{"compound": "Zr2TiCr12Fe", "space_group": "P-6m2", "method": "PBE", "cell length a [Å]": 5.634, "lattice parameter c [Å]": 7.932}
{"compound": "ZrTiS4", "space_group": "P-4m2", "system": "at 16 GPa", "method": "LDA", "cell length a [Å]": 4.094, "lattice parameter c [Å]": 5.871, "crystal density [g/cc]": 4.511, "mean distance to the closest neighbouring atom [Å]": 2.396, "d_min(Ti–first shell) [Å]": 2.356, "distance from Ti to its farthest first-shell neighbor [Å]": 2.356}
{"compound": "InGaO3", "space_group": "R-3", "system": "biaxial ε∥ = -1.6%, (0001) plane", "method": "PBEsol", "cell length a [Å]": 5.158, "lattice parameter c [Å]": 14.32, "crystal density [g/cc]": 7.021, "mean distance to the closest neighbouring atom [Å]": 1.973, "d_min(O–first shell) [Å]": 1.942, "distance from O to its farthest first-shell neighbor [Å]": 2.269}
{"compound": "ordered SrHf0.5Zr0.5O3", "space_group": "P4/mmm", "method": "PBEsol", "cell length a [Å]": 4.118, "lattice parameter c [Å]": 8.237, "crystal density [g/cc]": 6.432, "mean distance to the closest neighbouring atom [Å]": 2.226}
{"compound": "Sc3Ga2AlN6", "space_group": "P3m1", "system": "biaxial ε∥ = +3%, (0001) plane", "method": "PBE", "cell length a [Å]": 3.459, "lattice parameter c [Å]": 15.40, "crystal density [g/cc]": 4.009, "mean distance to the closest neighbouring atom [Å]": 2.010, "d_min(N–first shell) [Å]": 1.913, "distance from N to its farthest first-shell neighbor [Å]": 2.159}
{"compound": "TaGa3", "space_group": "I4/mmm", "method": "PBE", "cell length a [Å]": 3.840, "lattice parameter c [Å]": 8.761, "crystal density [g/cc]": 10.03, "mean distance to the closest neighbouring atom [Å]": 2.715, "d_min(Ta–first shell) [Å]": 2.715, "distance from Ta to its farthest first-shell neighbor [Å]": 2.913, "measured": "a = 3.79, c = 8.94 Å (diffraction)"}
{"compound": "SnZrF6", "system": "2D sheet", "method": "PBE", "cell length a [Å]": 6.707, "b lattice parameter [Å]": 7.146, "mean distance to the closest neighbouring atom [Å]": 2.083, "distance between the outermost atomic planes [Å]": 4.434, "d_min(Zr–first shell) [Å]": 2.052, "distance from Zr to its farthest first-shell neighbor [Å]": 2.240}
{"compound": "GdTiO3", "space_group": "Pnma", "method": "PBE+U", "cell length a [Å]": 5.734, "b lattice parameter [Å]": 7.753, "lattice parameter c [Å]": 5.409, "measured": "a = 5.402, b = 5.697, c = 7.68 Å (orthorhombic perovskite (GdFeO3 type), Pbnm setting, on the paper's own axes)"}
{"compound": "ordered Ga0.125Al0.875N", "space_group": "Pmm2", "system": "+1.5% [001] uniaxial strain", "method": "PBEsol", "cell length a [Å]": 3.091, "b lattice parameter [Å]": 6.181, "lattice parameter c [Å]": 8.911, "crystal density [g/cc]": 3.616, "mean distance to the closest neighbouring atom [Å]": 1.899, "d_min(Ga–first shell) [Å]": 1.940}
{"compound": "Chevrel-phase BaMo6S8", "system": "biaxial ε∥ = -1%, (0001) plane", "method": "r2SCAN", "cell length a [Å]": 9.274, "lattice parameter c [Å]": 11.89, "crystal density [g/cc]": 5.452, "mean distance to the closest neighbouring atom [Å]": 2.455, "d_min(Ba–first shell) [Å]": 3.009, "distance from Ba to its farthest first-shell neighbor [Å]": 3.212, "measured": "unstrained BaMo6S8 (rhombohedral, R-3): a = 9.31, c = 11.7 Å (hexagonal axes)"}
{"compound": "Cd2TiSnO6", "space_group": "R3", "system": "biaxial ε∥ = -1%, (0001) plane", "method": "r2SCAN", "cell length a [Å]": 5.334, "lattice parameter c [Å]": 15.12, "crystal density [g/cc]": 6.518, "mean distance to the closest neighbouring atom [Å]": 2.021, "d_min(Sn–first shell) [Å]": 2.025, "distance from Sn to its farthest first-shell neighbor [Å]": 2.116}
{"compound": "CrCo3C3", "space_group": "P63/mmc", "method": "PBE", "cell length a [Å]": 3.129, "lattice parameter c [Å]": 14.89}
{"compound": "Mn3Co3Pt2", "space_group": "P4mm", "system": "biaxial ε∥ = +2%, (001) plane", "method": "PBE", "remark": "not the ground state", "cell length a [Å]": 3.861, "lattice parameter c [Å]": 7.250, "crystal density [g/cc]": 11.24, "mean distance to the closest neighbouring atom [Å]": 2.572, "d_min(Mn–first shell) [Å]": 2.574, "distance from Mn to its farthest first-shell neighbor [Å]": 2.817}
{"compound": "EuCu5In", "space_group": "R-3m", "method": "PBE+U", "cell length a [Å]": 5.153, "lattice parameter c [Å]": 30.56, "measured": "a = 5.093, c = 30.557 Å"}
{"compound": "ordered Ga0.5Al0.5As0.5Sb0.5", "space_group": "R3m", "method": "PBEsol", "cell length a [Å]": 4.188, "lattice parameter c [Å]": 20.54, "crystal density [g/cc]": 4.685, "mean distance to the closest neighbouring atom [Å]": 2.517}
{"compound": "Zn3P2", "space_group": "Ia-3", "system": "at 5 GPa", "method": "r2SCAN", "cell length a [Å]": 11.13, "crystal density [g/cc]": 4.973, "mean distance to the closest neighbouring atom [Å]": 2.319, "d_min(Zn–first shell) [Å]": 2.309, "distance from Zn to its farthest first-shell neighbor [Å]": 2.588, "volume strain εV [%]": -5.448, "measured": "Zn3P2 (P42/nmc) at ambient pressure: density 4.55 g/cm³ (288 to 298 K)"}